| compound | space group | method | volume [Å³ per atom] | observed |
|---|---|---|---|---|
| Fe6CoAu2 | Immm, orthorhombic | DFT-r2SCAN | 13.2 | - |
| Ba3Si2O5Br4 | P4212 | DFT-r2SCAN | 26.2 | - |
| CaAl2ThO6 | R32 | DFT-r2SCAN | 10.4 | - |
| SrNb2Se4 | Pmmn, orthorhombic | DFT-r2SCAN | 24.1 | - |
| thallium magnesium trifluoride | P63/mmc, hexagonal | r²SCAN+rVV10 | 13.8 | - |
| CeZr6Sn16TcO48 | P3, trigonal | DFT-r2SCAN | 12.3 | - |
| IrPt4Cu9Ga2 | P4/mmm | r²SCAN+rVV10 | 12.9 | - |
| Sb3(AsN2)(N3)8 | P-1 | r²SCAN+rVV10 | 14.9 | - |
| La3GdW6O24 | C2 | DFT-r2SCAN | 14.8 | - |
| V3Pd22In7 | Cmmm, orthorhombic | DFT-r2SCAN | 15.8 | - |
| Ba4TcO6 | R-3c, rhombohedral | DFT-r2SCAN | 17.6 | - |
| Y4Ga2O9 | P21/c, monoclinic | r²SCAN+rVV10 | 13.9 | - |
| 2H-silver aluminium oxide | - | DFT-HSE06 | 11.0 | volume = 11.09 Å³/atom (diffraction) |
| ZrRhGe | Pnma, orthorhombic | DFT-r2SCAN | 16.7 | - |
| CaY2S2F4 | I4/mmm, tetragonal | DFT-r2SCAN | 15.3 | - |
| double perovskite Ba2NiMoO6 | Fm-3m, cubic | r²SCAN+U | 13.1 | volume = 13.03 Å³/atom (diffraction) |
| Ba2NiGe2 | Cmmm | DFT-r2SCAN | 26.7 | - |
| TaCoIr2 | P4/mmm, tetragonal | DFT-r2SCAN | 14.1 | - |
| YAu3Zn2 | Pmmn, orthorhombic | DFT-r2SCAN | 18.3 | - |
| CuNb2O6 | Pbcn | DFT-r2SCAN | 11.3 | volume = 11.26 Å³/atom (diffraction) |
| BiSiAsO5 | P-1, triclinic | DFT-r2SCAN | 18.1 | - |
| AgZn4S4Cl | P213, cubic | r²SCAN+rVV10 | 19.9 | - |
| Hf3AlSi2 | Cmcm, orthorhombic | DFT-r2SCAN | 17.6 | - |
| K5Na24 | Cmmm | DFT-r2SCAN | 45.0 | - |
| Hf6Rh7As3Te4 | R3, rhombohedral | DFT-r2SCAN | 20.5 | - |
| Ca3Zr4O4 | P-3m1, trigonal | DFT-r2SCAN | 16.1 | - |
| BeAlRhO4 | Pnma, orthorhombic | DFT-HSE06 | 8.8 | - |
| Gd10Lu3Sc3O24 | R3, rhombohedral | DFT-r2SCAN | 14.6 | - |
| NaInSnO4 | Pmc21, orthorhombic | DFT-r2SCAN | 12.3 | - |
| W2NiP4 | R-3m, rhombohedral | DFT-r2SCAN | 14.8 | - |
| CaPtGa2 | Cmcm, orthorhombic | DFT-r2SCAN | 19.1 | - |
| ordered W1.5Mo0.5N3 | P63/mcm, hexagonal | DFT-PBEsol | 10.6 | - |